Q: What does GW (G0W0@HSE06) give for AIS in P4̄m2?
A: The calculated smallest direct gap is 1.556 eV.
In the lab, AgInS2 (I-42d) shows a band gap of 1.87 eV (300 K).

Q: What does DFT-PBEsol give for Al₄PAs₂Sb in R3m?
A: The ΔE_f is -0.4 eV/atom.